Computed values

perovskite modification of LaAlO3, (111) film at 0% biaxial strain, space group Imma, pseudocubic axes a ≤ b ≤ c by DFT (LDA) (remark: not checked against measurements) → lattice constant a 3.740 Å, lattice constant b 3.754 Å, lattice constant c 3.755 Å, volume per formula unit 52.72 Å³, mean bond angle at the anions that join octahedra 169.4 degrees, largest deviation of a cell angle from 90° 0.2 degrees
wurtzite GaN co-doped with Mg (8.33% of cation sites) and Hf (8.33% of cation sites), (0001) thin film under 0% biaxial strain, one quasirandom Ga40Mg4Hf4N48 supercell by DFT (LDA) (remark: not checked against measurements) → lattice constant a 3.203 Å, lattice constant c 5.153 Å
h-BN-like Al0.67Sc0.33N with 16.7% B substitution on the cation sublattice, layers constrained to be planar, epitaxial constraint: wurtzite-phase (0001), biaxial strain -2%, single quasirandom configuration, Al24Sc16B8N48 by DFT-r2SCAN (remark: not checked against measurements) → lattice constant a 3.156 Å, lattice constant c 4.929 Å
perovskite BaTiO3, (111) film at +2% biaxial strain, space group Cm, pseudocubic axes a ≤ b ≤ c by r²SCAN+rVV10 (remark: not checked against measurements) → lattice constant a 4.037 Å, lattice constant b 4.059 Å, lattice constant c 4.059 Å, volume per formula unit 66.48 Å³, mean bond angle at the anions that join octahedra 170.2 degrees, largest deviation of a cell angle from 90° 1.1 degrees
ZrPtGa (space group P-62c) by DFT-r2SCAN → lattice constant a 7.151 Å, lattice constant c 7.132 Å [experimental value: a = 7.145, c = 7.063 Å (X-ray diffraction)]
Nb7B6C3 (space group Cmmm), b > c > a by DFT-r2SCAN → lattice constant a 3.135 Å, lattice constant b 33.158 Å, lattice constant c 3.247 Å [experimental value: a = 3.134, b = 33.161, c = 3.243 Å (diffraction, on the paper's own axes)]
polar orthorhombic (space group No. 29, Pca2_1) Hf0.5Zr0.5O2 containing Nb on 12.5% of cation sites and compensating cation-site vacancies on 3.12% of cation sites, zero pressure, one Zr14Hf13Nb4O64 SQS by DFT-HSE06 (remark: not checked against measurements) → lattice constant a 5.263 Å, lattice constant b 5.021 Å, lattice constant c 5.065 Å
polar o-HfO2 with 3.12% of the cations replaced by Ba and 1.56% of the O sites left vacant as compensation, (111) thin film under -2% biaxial strain, one quasirandom Hf31BaO63 supercell by DFT (LDA) (remark: not checked against measurements) → lattice constant a 5.158 Å, lattice constant b 4.942 Å, lattice constant c 4.983 Å
wurtzite AlN co-doped with Zn (25% of cation sites) and Sn (25% of cation sites), zero pressure, one Al24Zn12Sn12N48 SQS by DFT-HSE06 (remark: not checked against measurements) → lattice constant a 3.241 Å, lattice constant c 5.220 Å
Ruddlesden-Popper Sr3Ti2O7 supercell (2 f.u.) containing 2 La on the Sr sublattice and 2 Sc on the Ti sublattice, lowest arrangement found, stress-free, space group P-1, the ideal Ruddlesden-Popper cell's axes a ≤ b by r²SCAN+rVV10 (remark: not checked against measurements) → lattice constant a 3.978 Å, lattice constant b 3.986 Å, lattice constant c 20.337 Å, volume per formula unit 161.20 Å³, mean bond angle at the anions that join octahedra 168.0 degrees, largest deviation of a cell angle from 90° 0.3 degrees
wurtzite GaN containing 16.7 at.% yttrium relative to total cations, (0001) thin film under +3% biaxial strain, one quasirandom Ga40Y8N48 supercell by r²SCAN+rVV10 (remark: not checked against measurements) → lattice constant a 3.383 Å, lattice constant c 5.122 Å
wurtzite GaN with Be on 6.25% of the cation sites and compensating vacancies on 2.08% of the N sites, stress-free, one quasi-random Ga45Be3N47 cell by DFT-PBEsol (remark: not checked against measurements) → lattice constant a 3.167 Å, lattice constant c 5.172 Å